| Crystal | Space group | Case | Theory | Remark | Result | experiment |
|---|---|---|---|---|---|---|
| YScAuGa | P4̄3m | biaxially strained by +1.6% in the (001) plane, cell otherwise fixed | GGA-PBEsol | - | average nearest-neighbour interatomic distance 2.985 angstrom; minimum first-shell distance around Au 2.965 angstrom; longest Au–neighbour distance in the first coordination sphere 3.052 angstrom | - |
| ZrSe₃ | - | two-dimensional crystal, in-plane ε_xx = ε_yy = -0.8% | GGA-PBE | - | valence band maximum below the vacuum level 5.20 eV | - |
| wurtzite InP | P6₃mc | - | CHGNet 0.3.0 (machine-learned potential) | - | G_H 11.61 GPa; Hill Young's modulus E_H 31.73 GPa; C11 54.34 GPa; C12 35.76 GPa; C13 30.34 GPa; C33 57.03 GPa | InP (F-43m): shear modulus = 34.3 GPa (isotropic average of measured elastic constants); InP (zincblende, F-43m): Young's modulus = 93.8 GPa (isotropic polycrystal average) |
| ordered Hf₀.₅Zr₀.₅ | P6̄m2 | - | PBE+SOC | - | density of states N(E) averaged over approximately E_F ± 0.2 eV 0.917 states/eV per atom; mean Fermi velocity ⟨v_F⟩ 3.035 10⁵ m/s | - |
| ordered CdS₀.₅Se₀.₅ | P3m1 | - | Stillinger-Weber (force field) | - | G_H 35.97 GPa; Hill Young's modulus E_H 89.22 GPa; C11 107.1 GPa; C12 34.42 GPa; C13 30.06 GPa; C33 111.5 GPa | - |
| Zr₂NO | R3̄m | under 2.5 GPa pressure | GGA-PBEsol | - | density of states N(E) averaged over approximately E_F ± 0.2 eV 0.386 states/eV per atom; mean Fermi velocity ⟨v_F⟩ 7.394 10⁵ m/s | - |
| Co2PtPdSi4 | Pm | - | PET-OMat-S (machine-learned potential) | - | K_0 173 GPa | - |
| BaHfS₃ | P4mm | - | RPBE | doubtful: it includes the strain energy of another functional's geometry | ΔH_f -1.87 eV/atom | - |
| LaIr3GeSi | P63/mmc | - | GGA-PBEsol | - | density of states N(E) averaged over approximately E_F ± 0.4 eV 0.291 states/eV per atom; ΔE relative to the P6/mmm configuration 15.31 meV/atom | - |
| ordered Hf₀.₅Zr₀.₅N | P4/mmm | -0.8% isotropic strain within the (001) plane | GGA-PBEsol | - | out-of-plane strain normal to (001) 0.334 % | - |
| Fe2PI | P3m1 | on the lattice of Mn2PI | DFT-LDA | - | density of states N(E) averaged over approximately E_F ± 0.2 eV 1.232 states/eV per atom; mean Fermi velocity ⟨v_F⟩ 1.239 10⁵ m/s; spin polarisation in the vicinity of the Fermi level -30.84 %; largest on-site spin moment 2.793 μB | - |
| ordered Ge₀.₂Sn₀.₈C | R3m | - | GGA-PBEsol | - | calculated density 6.483 g cm⁻³; average nearest-neighbour interatomic distance 1.971 angstrom; a-axis lattice constant 3.219 angstrom; cell length c 52.01 angstrom; first-shell ⟨d⟩ at the Sn site 2.671 angstrom | - |